Within PET-OMAD-S+D3(BJ) (machine-learned potential), InGa7Se6S2 in P3m1, #156 (under 2 GPa pressure) is found to have a softest optical mode frequency at q = 0 (negative if unstable) of 19.34 cm-1.

CN in Pnnm was studied in GGA-PBEsol, where its calculated bandgap equals 3.8 eV.

Within HSE, BeSe2 in C2/m, #12 is found to have an electronic DOS in a window of about ±0.2 eV centered on the Fermi energy of 0.110 states/eV per atom.

Mg5S4Te in I-4m2, #119 was studied in HSE, where its calculated bandgap equals 2.5 eV.

MgLaPd2 in P4/mmm, #123 was studied in GGA-PBEsol, where its mean atomic volume equals 20 Å³/atom.

Within rigid-ion Morse (force field), Ba4SrO5 in I4/m is found to have a C44 of 18.64 GPa, a ν_VRH of 0.280, a longitudinal sound velocity vl (polycrystalline) of 4.127 km s⁻¹, a polycrystalline shear wave velocity of 2.283 km s⁻¹ and a θD from elastic constants of 278.8 K.

BaCdAsH in P4/nmm, #129 was studied in r²SCAN (remark: without LO-TO splitting), where its maximum zone-center phonon frequency (no LO-TO splitting) equals 801 cm-1.

Within EV93, SrAl2S4 in I422, #97 is found to have an electron band mass of 0.53 m0.

Experiment gives AuIn2 (Fm-3m) a volume of 22.91 Å³/atom (diffraction). AuIn2 in Fm-3m was studied in HISS, where its mean atomic volume equals 23 Å³/atom.

TaW2MoP4 in P3m1, #156 was studied in PET-OMAD-S (machine-learned potential), where its mean atomic volume equals 14 Å³/atom.

Within r²SCAN, Mg3Y3PtSi2 in P-62m, #189 is found to have an electronic DOS in a window of about ±0.2 eV centered on the Fermi energy of 0.333 states/eV per atom.

Within GGA-PBEsol, Ba2FeInO6 in Fm-3m, #225 (remark: not the ground state; doubtful: two programs disagree under PBEsol) is found to have a largest local magnetic moment (spin contribution) of 2.260 μ_B.